Calculated properties

compound; space group; system; functional; result; observed
AgCuAl; R3m; -; SevenNet-l3i5 (machine-learned potential); E_f -0.05 eV per atom; -
Li₂PbGeS₄; I4̄; -2% (001) biaxial strain; PBE+D3(BJ); hole conductivity effective mass (directional harmonic mean) 0.989 m_e; -
Cu₃MnFe₂O₆; P1̄; -; PBE+U; magnetic moment 0.00 Bohr magnetons per atom; -
CdCuO₂; P4/mmm; -; PBEsol; "density ρ 7.562 g/cc; mean distance to the closest neighbouring atom 2.053 angstrom; cell length a 3.831 angstrom; unit-cell parameter c 3.112 angstrom; mean distance between the cadmium site and the 8 closest atoms 2.468 angstrom"; -
Ti₃CrN₄; Pm3̄m; -; vdW-DF-C09; magnetic moment 0.29 Bohr magnetons per atom; -
ε-FeSi-type nickel monosilicide; -; -; PBE; atomic volume 11.5 Å³/atom; NiSi (Pnma): volume = 12.09 Å³/atom (diffraction)
Ca₂SrP₂O₈; R3̄m; +3.6% strain applied along the [0001] axis; PBEsol; atomic volume 11.9 Å³/atom; -
CdHgBe₃Se₅; Imm2; -; PBE; E_f -0.57 eV per atom; -